Simulation summary

Ca3AlAs3 [Pnma] by DFT (r2SCAN) → shear modulus 33 GPa, elastic modulus 81 GPa
CaMgPd [Pnma] by r²SCAN+rVV10 → shear modulus 22.9 GPa, elastic modulus 61 GPa
Ti3ZnN [Pm-3m] by DFT (r2SCAN) → shear modulus 100 GPa, elastic modulus 251 GPa
Sr2CoTeO6 [P21/c] by r²SCAN+U → shear modulus 57 GPa, elastic modulus 151 GPa
GaZr3N2 [P63/mmc] by DFT (r2SCAN) → shear modulus 114 GPa, elastic modulus 282 GPa
LiMo2O4 [Imma] by r²SCAN+U+rVV10 → shear modulus 43 GPa, elastic modulus 112 GPa
MgPt2Ge [P63/mmc] by r²SCAN+rVV10 → shear modulus 51 GPa, elastic modulus 137 GPa
β-MgMoO4 [C2/m] by DFT (r2SCAN) → shear modulus 34 GPa, elastic modulus 92 GPa
Mn3GeN [I4/mcm] by DFT (r2SCAN) → shear modulus 57 GPa, elastic modulus 145 GPa
beta-lithium beryllium silicate by DFT (r2SCAN) → shear modulus 79 GPa, elastic modulus 193 GPa
Cu2SiSeS2 [Imm2] by DFT (r2SCAN) → shear modulus 36 GPa, elastic modulus 94 GPa
K2LiBO3 [C2] by DFT (r2SCAN) → shear modulus 20 GPa, elastic modulus 53 GPa
cubic hafnium vanadate [Pa-3] by r²SCAN+U → shear modulus 34 GPa, elastic modulus 89 GPa; vs measured: HfV2O7 (Pa-3): Young's modulus 73 GPa (film, nanoindentation)
TaNi4Ir [F-43m] by DFT (r2SCAN) → shear modulus 139 GPa, elastic modulus 356 GPa
Mn2RhPb [I-4m2] by DFT-PBEsol → shear modulus 47 GPa, elastic modulus 125 GPa
CuZn2InSe4 [Cm] by DFT (r2SCAN) → shear modulus 26 GPa, elastic modulus 68 GPa
MgTi5Ga3 [P63/mcm] by DFT (r2SCAN) → shear modulus 73 GPa, elastic modulus 181 GPa
Li5AlH8 [Cmmm] by DFT (r2SCAN) → shear modulus 27 GPa, elastic modulus 63 GPa
V3Fe [Fm-3m] by DFT (r2SCAN) → shear modulus 68 GPa, elastic modulus 175 GPa
Ta2WOs [Fm-3m] by DFT (r2SCAN) → shear modulus 145 GPa, elastic modulus 373 GPa
zinc-blende InAs [F-43m] by r²SCAN+rVV10 → shear modulus 28 GPa, elastic modulus 73 GPa; vs measured: shear modulus 31.4 GPa (zincblende, isotropic polycrystal average), Young's modulus 74 GPa
Hg2SnSiAs4 [I-4] by r²SCAN+rVV10 → shear modulus 29 GPa, elastic modulus 75 GPa
CuAlTeS [Cc] by DFT (r2SCAN) → shear modulus 32 GPa, elastic modulus 84 GPa
ullmannite-type IrSbSe by DFT (r2SCAN) → shear modulus 90 GPa, elastic modulus 223 GPa
CaNiGa2 [Cmcm] by DFT (r2SCAN) → shear modulus 39 GPa, elastic modulus 97 GPa
hexagonal GST147 [P-3m1] by r²SCAN+D4 → shear modulus 21 GPa, elastic modulus 52 GPa
Fe5B6 [Cmmm] by DFT (r2SCAN) → shear modulus 163 GPa, elastic modulus 399 GPa
Fe4Ti2O9 [Cc] by DFT (r2SCAN) → shear modulus 70 GPa, elastic modulus 187 GPa
Y3ScO6 [Ia-3] by DFT (r2SCAN) → shear modulus 69 GPa, elastic modulus 181 GPa
DyAl3 [R-3m] by DFT (r2SCAN) → shear modulus 59 GPa, elastic modulus 141 GPa
bromapatite (Ca5(PO4)3Br) by DFT (r2SCAN) → shear modulus 43 GPa, elastic modulus 109 GPa
Zn4MnTe4Se [I-4] by r²SCAN+rVV10 → shear modulus 22 GPa, elastic modulus 58 GPa